compound, space group, system, theory, remark, result, expt.
zinc-blende SiGe, F-43m, "(110) surface, 7.9 Å film, hydrogen-capped", PW91, doubtful: it includes the strain energy of another functional's geometry, surface energy relative to the bulk and H2 molecules 0.103 J/m², -
wurtzite OZn, "P6₃mc, no. 186", "Ga_Zn center, x_Ga = 12.5%", DFT-PBE, -, lattice constant a 3.295 Å; lattice constant c 5.351 Å; mean distance from the doped site to its 4 nearest neighbours 1.925 Å; change in volume per atom 1.342 %, -
GeLi₆MoO₈, "P2, no. 3", "F_O center (next to 5 Li and 1 Mo), x_F = 12.5%", HSE06@PBE, doubtful, computed widest gap near the Fermi level 2.207 eV, -
Au₃Pd₂, "C2/m, no. 12", -, rev-vdW-DF2, -, computed band gap 0.0 eV, -
Hf3Se5S, P31m, "sheet, 2 layers", rev-vdW-DF2, -, electron affinity 5.2 eV, -
SrMg4Ti, P-6m2, -, DFT-PBEsol, -, density of states within about 0.4 eV of the Fermi level 0.867 states/eV per atom; spin polarisation near the Fermi level -7.13 %; largest spin moment on one atom 1.012 μB, -
MoSTe, "R3m, no. 160", "nanosheet, thickness 1 layer", SevenNet-l3i5+D3(BJ) (machine-learned potential), -, energy of formation -0.5 eV per atom, -
γ-NOTa, -, -, HSE06@PBE, -, computed smallest direct gap 3.753 eV, "smallest direct gap = 2.59 eV (powder, optical)"
Na2MnN2, P-3m1, "(11-20) surface, 8.9 Å film", DFT (LDA), -, net moment 0.3 μB per atom, -
PbSeSnTe, "P4/nmm, no. 129", "(100)-oriented surface, 4.4 Å slab", DFT (LDA), -, surface energy 0.4 J/m², -
cubic La₂O₃, "Ia3̄, no. 206", "Ba_La center (site 2 of 2), 1 out of 16", AM05, doubtful: it includes the strain energy of another functional's geometry, substitution energy 4.0 eV, -
AsGaLa₆, "P4/mmm, no. 123", -, DFT (LDA), -, computed band gap 0.0 eV, -
Pb5Se3Te2, C2/m, "neutral Pb-on-Te antisite, 30-atom cell, from the pure elements", DFT-r2SCAN, doubtful: it includes the strain energy of another functional's geometry, defect formation energy 2.4 eV, -
ordered Sn₀.₅Ge₀.₅Te, "Cm, no. 8", "(010)-oriented surface, 8.6 Å slab", optB86b-vdW, -, ionization potential 4.6 eV, -
Ge₃N₈SiSn₂, "Pm, no. 6", -, DFT-PBEsol, -, energy of mixing from Sn3Ge3N8 and Si3Ge3N8 in the P-6 structure 50.93 meV/atom, -
ordered MoS₁.₅Se₀.₅, "P2₁/m, no. 11", "Br_Se center, 1 out of 4", rev-vdW-DF2, -, computed widest gap near the Fermi level 0.466 eV; computed gap between filled and empty levels 0.000 eV, "MoS1.5Se0.5 (alloy, P63/mmc): optical gap = 1.79 eV (1 layer, photoluminescence)"